Computed values

AlB2GaN4 (space group Cm, No. 8) by DFT-PBEsol → theoretical VBM–CBM gap 3.9 eV
ordered In0.5Ga0.5Se, two-dimensional (2D) nanosheet, biaxially strained in plane by +1% by DFT-PBEsol → theoretical VBM–CBM gap 1.5 eV
silica (space group I41/amd, No. 141) by TPSS → theoretical VBM–CBM gap 6.3 eV; vs measured: SiO2 (phase not stated): band gap = 9.0 eV (300 K)
MoS3SeW (space group P3m1, No. 156), -4.5% [0001] uniaxial strain, lateral dimensions fixed by HSE06@PBE → theoretical VBM–CBM gap 0.9 eV
Be3Cu (space group C2/m), -1% biaxial strain in the (010) plane by DFT (LDA) → theoretical VBM–CBM gap 0.0 eV
CdGeH2O4 (space group Pm, No. 6), +1% isotropic strain within the (001) plane by HSE06@PBE → theoretical VBM–CBM gap 3.0 eV
beta-silicon nitride, relaxed from P63/m by DFT-PBE → theoretical VBM–CBM gap 4.3 eV; vs measured: Si3N4 (amorphous): band gap = 5.0 eV (approximate value)
BaO6PbZr2 (space group Pmm2, No. 25) by LAK → theoretical VBM–CBM gap 4.0 eV
lithium metaarsenate (space group R-3c, No. 167) by HSE06@PBE → theoretical VBM–CBM gap 4.3 eV
CuIn (space group R-3m, No. 166) by PBEsol+SOC → theoretical VBM–CBM gap 0.0 eV
ordered Zr0.6Ti0.4N (space group C2/m, No. 12), strained +6.75% in shear between [001] and [010] by revPBE → theoretical VBM–CBM gap 0.0 eV
ordered Sn0.5Ge0.5O2 (space group P21/c, No. 14), +0.5% isotropic strain within the (001) plane by DFT-PBEsol → theoretical VBM–CBM gap 1.0 eV
2H-tungsten disulfide (space group P63/mmc, No. 194) by GFN1-xTB (tight binding) → theoretical VBM–CBM gap 1.8 eV; vs measured: band gap = 1.4 eV (2H, bulk, indirect)
AlGaIn2O6 (space group P-6m2, No. 187) by GW (G0W0@PBE) → theoretical VBM–CBM gap 3.1 eV
MnP-type nickel monosilicide, -3% isotropic strain within the (010) plane by DFT-PBEsol → theoretical VBM–CBM gap 0.0 eV; vs measured: unstrained NiSi (Pnma): band gap = 0 eV (a metal, no gap)
AsIn3P2 (space group C222, No. 21) by DFT-HSE06 → theoretical VBM–CBM gap 0.9 eV